Calculated properties

Ba4SbTe2Br(100) slab in I4/mmm, d_slab = 13.8 Å by HISS -> theoretical VBM–CBM gap 1.5 eV
calcium nitride fluoride(001) slab in Fd-3m, d_slab = 4.9 Å by N12 -> theoretical VBM–CBM gap 1.1 eV
V8Ru in I4/mmm by MACE-MPA-0 (machine-learned potential) -> volume per atom 13 Å3/atom
Zn3SSe2 in Cc by DFT (r2SCAN) -> unit cell dimension a 6.824 Å, length of lattice vector b 11.82 Å, length of lattice vector c 6.821 Å
hafnium triselenide, S substituting for Se (3-fold site) in a sheet, 1 of 48 replaced by r2SCAN+D3(BJ)-ATM -> electron affinity 4.8 eV
SrCaPI in R3m, neutral Sr vacancy, 28-atom cell, from the pure elements by AM05 (remark: doubtful: it includes the strain energy of another functional's geometry) -> E_f 5.1 eV
Zn2TaN3 in Cmc21, (100) surface, 14.6 Å film by HISS -> electron affinity 2.6 eV
YPd2Ga(100) slab in Pnma, d_slab = 10.9 Å by WC (remark: doubtful: it includes the strain energy of another functional's geometry) -> E_surf 1.7 J m⁻²
MgYCuP2(11-20) slab in P3m1, d_slab = 8.0 Å by hybrid DFT (HSE06) -> theoretical VBM–CBM gap 1.4 eV
double perovskite La2ZnIrO6(010) slab, d_slab = 11.5 Å by hybrid DFT (HSE06) -> E_surf 1.3 J m⁻²
ScCo4Al in F-43m, Ga substituting for Co, 1 in 16 by hybrid DFT (HSE06) (remark: doubtful: the cells may be in different spin or electronic states, so their differences needn't come from the stated change) -> DOS near EF (about ±0.4 eV) 0.277 states/eV per atom, spin polarisation in the vicinity of the Fermi level 17.46 %, M_tot per cell 24.01 Bohr magnetons, maximum spin magnetic moment on a single atom 1.910 Bohr magnetons
Li2O in Pnma, (010) surface, 7.7 Å film by hybrid DFT (HSE06) -> theoretical VBM–CBM gap 3.9 eV; vs expt.: bulk Li2O (Fm-3m): band gap = 8.0 eV